{"formula": "AgLaSrSe₃", "sg": "Cmcm", "xc": "MACE-MPA-0 (machine-learned potential)", "remark": "without LO-TO splitting", "top zone-centre optical mode [cm^-1]": 166}
{"formula": "TiLi₂O₃", "sg": "Imm2", "xc": "PET-MAD-S 1.6 (machine-learned potential)", "remark": "without LO-TO splitting", "top zone-centre optical mode [cm^-1]": 621}
{"formula": "Zn₂ScSbO₆", "sg": "R3", "case": "+2.4% uniaxial strain along [0001]", "xc": "PBEsol", "remark": "without LO-TO splitting", "top zone-centre optical mode [cm^-1]": 687}
{"formula": "Hf₂Ge", "sg": "I4/mcm", "case": "-0.5% uniaxial strain along [110]", "xc": "PET-MAD-S 1.6 (machine-learned potential)", "remark": "without LO-TO splitting", "top zone-centre optical mode [cm^-1]": 234}
{"formula": "Be3CdZn2Te6", "sg": "P3m1", "xc": "PET-OMat-S (machine-learned potential)", "remark": "without LO-TO splitting", "top zone-centre optical mode [cm^-1]": 472}
{"formula": "Zn₅Au", "sg": "P6̄2m", "case": "-1.5% biaxial strain in the (0001) plane, other dimensions held", "xc": "r2SCAN", "remark": "without LO-TO splitting", "top zone-centre optical mode [cm^-1]": 214}
{"formula": "Ag3Al5", "sg": "P2/m", "xc": "PET-MAD-S 1.6 (machine-learned potential)", "remark": "without LO-TO splitting", "top zone-centre optical mode [cm^-1]": 306}
{"formula": "AlGa₂NAs₂", "sg": "I4̄m2", "case": "at 2.5 GPa", "xc": "r2SCAN", "remark": "without LO-TO splitting", "top zone-centre optical mode [cm^-1]": 485}
{"formula": "TaS₂", "sg": "R3̄m", "xc": "r2SCAN+D3(BJ)", "remark": "without LO-TO splitting", "top zone-centre optical mode [cm^-1]": 383, "lab value": "TaS2 (2H, P63/mmc): highest zone-centre phonon 404 cm⁻¹ (single crystal, 300 K, Raman spectroscopy)"}
{"formula": "rhombohedral Bi", "case": "-1.6% biaxial strain in the (11-20) plane", "xc": "r2SCAN", "remark": "without LO-TO splitting", "top zone-centre optical mode [cm^-1]": 112, "lab value": "unstrained Bi (rhombohedral, R-3m): highest zone-centre phonon 100 cm⁻¹ (inelastic neutron scattering)"}
{"formula": "InGaSSe", "sg": "P63mc", "case": "+0.75% shear strain between [1-100] and [0001]", "xc": "r2SCAN+D3(BJ)", "remark": "without LO-TO splitting", "top zone-centre optical mode [cm^-1]": 312}
{"formula": "LaInTe2", "sg": "R3m", "xc": "LDA", "remark": "without LO-TO splitting", "top zone-centre optical mode [cm^-1]": 134}
{"formula": "TiSi₄C₅", "sg": "I4̄", "xc": "PBEsol", "remark": "without LO-TO splitting", "top zone-centre optical mode [cm^-1]": 808}
{"formula": "AlZn₃", "sg": "C2/m", "case": "-1% biaxial strain in the (010) plane", "xc": "HISS", "remark": "without LO-TO splitting", "top zone-centre optical mode [cm^-1]": 293}
{"formula": "ZrW₂HfSi₄", "sg": "Pm", "xc": "MACE-MPA-0 (machine-learned potential)", "remark": "without LO-TO splitting", "top zone-centre optical mode [cm^-1]": 374}
{"formula": "GaInS₃", "sg": "Cmc2₁", "case": "-2% uniaxial strain along [100]", "xc": "r2SCAN+D3(BJ)", "remark": "without LO-TO splitting", "top zone-centre optical mode [cm^-1]": 395}
{"formula": "Sc2Pt3Zn", "sg": "P-3m1", "xc": "PBEsol", "remark": "without LO-TO splitting", "top zone-centre optical mode [cm^-1]": 249}
{"formula": "ordered Sn₀.₂₅Ge₀.₁₂₅Si₀.₆₂₅", "sg": "P3m1", "case": "-0.8% biaxial strain in the (0001) plane", "xc": "PBEsol", "remark": "without LO-TO splitting", "top zone-centre optical mode [cm^-1]": 451}
{"formula": "ordered In₀.₄Al₀.₆Sb", "sg": "Imm2", "xc": "PBEsol", "remark": "without LO-TO splitting", "top zone-centre optical mode [cm^-1]": 307}
{"formula": "B₄N₂PAs", "sg": "P3m1", "case": "at 6 GPa", "xc": "PBEsol", "remark": "without LO-TO splitting", "top zone-centre optical mode [cm^-1]": 999}
{"formula": "ordered Sr₀.₂₅Ca₀.₇₅S", "sg": "R3̄m", "xc": "r2SCAN", "remark": "without LO-TO splitting", "top zone-centre optical mode [cm^-1]": 327}
{"formula": "WSi₃C₄", "sg": "Amm2", "case": "-1.5% biaxial strain in the (001) plane", "xc": "PBEsol", "remark": "without LO-TO splitting", "top zone-centre optical mode [cm^-1]": 824}
{"formula": "Lu2Sc2InN5", "sg": "R3m", "xc": "r2SCAN", "remark": "without LO-TO splitting", "top zone-centre optical mode [cm^-1]": 626}
{"formula": "HfRu2Si", "sg": "Fm-3m", "xc": "PET-OMAD-S (machine-learned potential)", "remark": "without LO-TO splitting", "top zone-centre optical mode [cm^-1]": 257}
{"formula": "CoHf₂N", "sg": "Cmcm", "case": "-2.4% uniaxial strain along [010], other dimensions held", "xc": "PBEsol", "remark": "without LO-TO splitting", "top zone-centre optical mode [cm^-1]": 528}
{"formula": "ordered MgSe₀.₂Te₀.₈", "sg": "I4̄m2", "case": "-3% biaxial strain in the (001) plane, other dimensions held", "xc": "r2SCAN", "remark": "without LO-TO splitting", "top zone-centre optical mode [cm^-1]": 318}
{"formula": "Cd₃MgS₃Se", "sg": "P3m1", "case": "+1.2% biaxial strain in the (0001) plane", "xc": "PBEsol", "remark": "without LO-TO splitting", "top zone-centre optical mode [cm^-1]": 308}
{"formula": "Mg2Sc2MoWO8", "sg": "C2/m", "case": "-1.5% uniaxial strain along [010]", "xc": "PBEsol", "remark": "not the ground state; without LO-TO splitting", "top zone-centre optical mode [cm^-1]": 664}
{"formula": "LiIn2SbTe2", "sg": "I-4m2", "xc": "r2SCAN", "remark": "without LO-TO splitting", "top zone-centre optical mode [cm^-1]": 314}
{"formula": "Pt2SSe", "sg": "P-4m2", "case": "-3% uniaxial strain along [110], other dimensions held", "xc": "SG4", "remark": "without LO-TO splitting", "top zone-centre optical mode [cm^-1]": 453}
{"formula": "SrSbBiO₆", "sg": "P312", "case": "+3% uniaxial strain along [11-20], other dimensions held", "xc": "r2SCAN", "remark": "without LO-TO splitting", "top zone-centre optical mode [cm^-1]": 626}
{"formula": "CaLiP", "sg": "P4/nmm", "xc": "PBEsol", "remark": "without LO-TO splitting", "top zone-centre optical mode [cm^-1]": 437}